As measured, GaAgTe2 (I-42d) has a volume of 29.51 Å³/atom (diffraction). With DFT-PBEsol, we obtain for tetragonal GaAgTe2 (I-42d, tetragonal) an average volume per atom of 29.8 Å³ per atom. With PET-MAD-S 1.6 (machine-learned potential), we obtain for monoclinic In2NAs (Cm, monoclinic) an average volume per atom of 21.3 Å³ per atom. Calculations on tetragonal Al2Nb (I4/mmm, tetragonal) (P = 9 GPa) with PET-OMat-S (machine-learned potential) yield an average volume per atom of 15.5 Å³ per atom. When SiO2 (P41212) is measured, the volume is 14.36 Å³/atom (301 K, diffraction). With DFT-PBE, we obtain for α-cristobalite SiO2 (P41212) an average volume per atom of 15.4 Å³ per atom. Calculations on tetragonal ZrHfC2 (P4/mmm, tetragonal) with SevenNet-0 (machine-learned potential) yield an average volume per atom of 12.9 Å³ per atom. With SevenNet-l3i5 (machine-learned potential), we obtain for AgCuN (P-6m2) an average volume per atom of 14.6 Å³ per atom. With CHGNet 0.3.0 (machine-learned potential), we obtain for monoclinic MnLi2O2F (Cc, monoclinic) (-2% isotropic strain within the (001) plane) an average volume per atom of 9.1 Å³ per atom. Experiment gives unstrained LaN (Fm-3m) a volume of 18.62 Å³/atom (diffraction). Calculations on rock-salt LaN (under uniaxial strain of -2.4% in the [001] direction) with r2SCAN+rVV10 yield an average volume per atom of 18.3 Å³ per atom. With PET-OMAD-S (machine-learned potential), we obtain for monoclinic Sn2Ge5Si (Pm, monoclinic) (under uniaxial strain of +4.5% in the [100] direction) an average volume per atom of 25.7 Å³ per atom. With PBE+D3(BJ), we obtain for trigonal Zr2SSe3 (P-3m1, trigonal) (P-3m1 ordered phase, 12% dissimilar pairs) an average volume per atom of 23.7 Å³ per atom. With SevenNet-0 (machine-learned potential), we obtain for orthorhombic Nb2AsP (Imm2, orthorhombic) (under uniaxial strain of +1% in the [001] direction) an average volume per atom of 17.2 Å³ per atom. Calculations on rhombohedral TlAuNBi (R3m, rhombohedral) (P = 3 GPa) with PET-OMat-S (machine-learned potential) yield an average volume per atom of 22.9 Å³ per atom. With PET-MAD-S 1.6 (machine-learned potential), we obtain for monoclinic Au3KS2 (C2/m, monoclinic) (under uniaxial strain of +2.25% in the [001] direction) an average volume per atom of 26.6 Å³ per atom. With PBE+D3(BJ), we obtain for CuPt-ordered GaInP2 (-1.5% isotropic strain within the (0001) plane) an average volume per atom of 22.5 Å³ per atom. Calculations on monoclinic Ga2NAs (C2/m, monoclinic) with DFT-PBEsol yield an average volume per atom of 16.7 Å³ per atom. With DFT-PBEsol, we obtain for rhombohedral Zr3BaO6 (R32, rhombohedral) (P = 5 GPa) an average volume per atom of 13.2 Å³ per atom. Calculations on orthorhombic NbTaP2 (Imm2, orthorhombic) with PET-MAD-S 1.6 (machine-learned potential) yield an average volume per atom of 15.8 Å³ per atom. Experiment gives TiH2 (I4/mmm) a volume of 7.25 Å³/atom (diffraction). Calculations on ε-TiH2 (I4/mmm) with SevenNet-0 (machine-learned potential) (remark: doubtful: it relaxed to a cell whose proportions differ from the given one's by over 8%) yield an average volume per atom of 7.2 Å³ per atom. Experimentally, MoP (P-6m2) has a volume of 14.35 Å³/atom (diffraction). Calculations on MoP (P-6m2) with PET-MAD-S 1.6 (machine-learned potential) yield an average volume per atom of 14.4 Å³ per atom. With optB88-vdW, we obtain for orthorhombic HfTiPb2O6 (Pmm2, orthorhombic) an average volume per atom of 13.7 Å³ per atom. Calculations on Ni3Ag3GaBi (Pmm2) (at 10 GPa) with DFT-PBE yield an average volume per atom of 15.0 Å³ per atom. With DFT-PBE, we obtain for tetragonal NbScO4 (P-4m2, tetragonal) an average volume per atom of 10.8 Å³ per atom. In the lab, Zr2CS (P63/mmc) shows a volume of 15.12 Å³/atom (diffraction). Calculations on Zr2CS MAX phase (P63/mmc) with DFT-PBEsol yield an average volume per atom of 15.0 Å³ per atom. With PET-MAD-S 1.6+D3(BJ) (machine-learned potential), we obtain for tetragonal Al2ScF9 (P4/mmm, tetragonal) an average volume per atom of 13.3 Å³ per atom.